When a (1 0 0)-oriented surface of NbMo (space group Cmmm) (12.9 Å thin film) is calculated with PBEsol, the electron work function is 3.82 eV.

We ran r2SCAN on the neutral As self-interstitial in zinc-blende indium(III) arsenide (simulation box of 32 atoms) and found that its total magnetic moment per cell is 0.926 μ_B and its largest on-site spin moment is 0.152 μ_B.

When a (110) film of BP (about 8 Å thick) is calculated with PBE+D3, the electron affinity (EA) is 5.18 eV.

We ran vdW-DF-C09 on TiGe2O6 (space group C2/c) and found that its average volume per atom is 12.9 Å3/atom.

When AlCu (space group R-3m) is calculated with PBE, the N(E) within ~0.2 eV of EF is 0.307 states/eV per atom and the avg. Fermi velocity vF is 9.592 10⁵ m/s.

When Sb4Se3Te3 (space group Pm) is calculated with PBE+D3(BJ), the a is 7.192 angstrom, the b is 4.147 angstrom, the length of lattice vector c is 9.974 angstrom, the mass density is 6.361 g/cc, the average distance from each atom to its closest neighbor is 2.883 angstrom and the β angle of the conventional unit cell is 103.8 °.

We ran EAM (force field) on a (1 0 0)-oriented surface of Ni2Cu5 (space group C2/m) (8.2 Å thin film) and found that its E_surf is 2.44 J/m².

We ran PBE+D3 on the neutral C vacancy (site 2 of 2) in GeSi5C2 (space group Pmm2) (relative to the pure elements, supercell of 32 atoms) (remark: doubtful: it includes the strain energy of another functional's geometry) and found that its defect formation enthalpy ΔHf is 1.71 eV.

We ran PBEsol on a neutral Al interstitial in Al3BN4 (space group P-42m) (under +2.4% of biaxial strain in the (001) plane, 32-atom cell) and found that its displacement d_max of the most displaced host atom is 1.813 angstrom.

When CaLa5 (space group C2/m) is calculated with PET-OMat-S (machine-learned potential), the ΔHf is 0.03 eV atom⁻¹.

We ran PET-OMAD-S (machine-learned potential) on Janus PtSSe (remark: doubtful: it includes the strain energy of another functional's geometry) and found that its ΔHf is -0.41 eV atom⁻¹.

When Cu5NiO8 (space group R-3m) is calculated with PBE, the average volume per atom is 10.3 Å3/atom.

We ran PBEsol on AlIn2Ga3Sb6 (space group P31m) (remark: doubtful: the k-mesh, or the interpolation on it, may be too coarse) and found that its elastic Debye temperature θD is 217.9 K.

We ran PBEsol on a (1 0 0)-oriented surface of rutile vanadium dioxide (space group P4_2/mnm) (9.2 Å thin film) and found that its N(E) within ~0.2 eV of EF is 0.407 states/eV per atom, its spin polarization near EF is 97.35 % and its largest on-site spin moment is 1.335 μ_B.

We ran rev-vdW-DF2 on a neutral Se vacancy (next to 3 W) in WMoSe2Te2 (space group P3m1) (under +2.25% of biaxial strain in the (0001) plane, 24-atom cell, from the pure elements) and found that its defect formation enthalpy ΔHf is 3.54 eV.

When InGaAlN3 (space group P3m1) is calculated with PBEsol, the a is 3.268 angstrom and the length of lattice vector c is 16.07 angstrom.

We ran r2SCAN on the (11-20) surface of LaAgO2 (space group P63/mmc) (9.6 Å film) and found that its electron affinity (EA) is 1.53 eV.

When a (1 0 0)-oriented surface of zirconium dioxide (space group P4_2/nmc) (9.0 Å thin film) is calculated with HSE06@PBE, the calculated lowest direct bandgap is 4.980 eV. When ZrO2 (tetragonal, P42/nmc) is measured, the smallest direct gap is 5.87 eV (film, nanostructure, 5 nm layers in Al2O3 nanolaminate, Al2O3 absorption subtracted, optical transmission and reflection).

We ran PBE on the neutral Hf vacancy (next to 3 C and 3 N) in Hf2TiCN2 (space group P3m1) (relative to the pure elements, supercell of 24 atoms) and found that its defect formation enthalpy ΔHf is 4.35 eV.

When a (11-20)-oriented surface of Cd2SeTe (space group P3m1) (11.3 Å thin film) is calculated with HSEsol, the VBM depth below vacuum is 6.06 eV.

We ran PBEsol on the neutral Te vacancy in CdZnTe2 (space group P-4m2) (simulation box of 32 atoms) and found that its average outward displacement of the defect's nearest neighbors is -0.117 angstrom and its displacement d_max of the most displaced host atom is 0.855 angstrom.

When CdSe2O5 (space group C2/c) is calculated with WC, the calculated bandgap energy is 2.91 eV.

We ran HSE06 on a (0001)-oriented surface of α-quartz germania (5.7 Å thin film) and found that its calculated bandgap energy is 3.52 eV. Experimentally, bulk GeO2 (hexagonal, quartz type, P3121) has a band gap of 6.6 eV.

We ran PBE on cubic zirconium monocarbide and found that its average volume per atom is 13.0 Å3/atom. In the lab, it shows a volume of 12.98 Å³/atom (298 K, diffraction).